formula & space group & system & measured & theory & remark & V/N [Å³/atom] \\
\hline
molybdenum diarsenide & #12 & - & MoAs2 (C2): volume 16.77 Å³/atom (diffraction) & MACE-MPA-0 (machine-learned potential) & - & 17 \\
CaMgAu2Sn & I-4m2 & - & - & HISS & - & 23 \\
Cd6MgSe5Te2 & #160 & - & - & MACE-MPA-0 (machine-learned potential) & - & 32 \\
Heusler Cu2InY & #225 & - & volume 17.98 Å³/atom (diffraction) & DFT (LDA) & - & 17 \\
NbRuNiCu & Pmmm & - & - & HSEsol & - & 13 \\
AuTiZr2 & #123 & -0.8% biaxial strain in the (100) plane & - & EAM (force field) & - & 21 \\
AlHfNSc2 & #123 & - & - & MACE-MPA-0 (machine-learned potential) & - & 17 \\
Cs4Na4PoTe3 & #107 & - & - & vdW-DF-C09 & - & 39 \\
Pb3SnS2Se2 & Cmmm & at 4 GPa & - & HISS+SOC & - & 25 \\
strontium peroxide & #136 & - & SrO2 (I4/mmm): volume 13.76 Å³/atom (diffraction) & BEEF-vdW & - & 16 \\
CrI6Na2Sn & #146 & - & - & DFT (PBEsol) & - & 35 \\
CuMo2Rh & #25 & - & - & PET-OMat-S (machine-learned potential) & - & 14 \\
AgAlMg2O4 & #121 & - & - & DFT (PBEsol) & - & 12 \\
Ba4C2CuNaO10 & #121 & at 12 GPa & - & r2SCAN+D3(BJ)+SOC & - & 13 \\
Co2Ta & #2 & - & Co2Ta (Fd-3m): volume 12.59 Å³/atom (diffraction) & DFT (r2SCAN) & doubtful: the cell isn't fully relaxed & 13 \\
ordered Mg0.25Cd0.75Se0.25Te0.25S0.5 & #38 & - & - & DFT (LDA) & - & 26 \\
ordered Ti2Mo0.5W0.5C2 & #6 & - & - & SevenNet-l3i5 (machine-learned potential) & - & 12 \\
GaVO4 & Cmcm & - & - & DFT (PBEsol) & - & 11 \\
ordered Hf0.25Zr0.5Ti0.25O2 & #111 & - & - & DFT (r2SCAN) & - & 11 \\
ordered Al0.6Ga0.4As & #44 & - & - & GFN1-xTB (tight binding) & - & 23 \\
GeITe & #2 & - & - & r2SCAN+D3(BJ) & - & 37 \\
ordered Sc0.5In0.5N & #166 & -1.5% biaxial strain in the (0001) plane & - & PET-OMAD-S (machine-learned potential) & - & 12 \\
hcp Ir & P63/mmc & +2.4% biaxial strain in the (11-20) plane & unstrained Ir (Fm-3m): volume 14.15 Å³/atom (diffraction) & optB88-vdW & - & 15 \\
strontium chloride & #136 & - & SrCl2 (Fm-3m): volume 28.23 Å³/atom (diffraction) & DFT (PBEsol) & - & 33 \\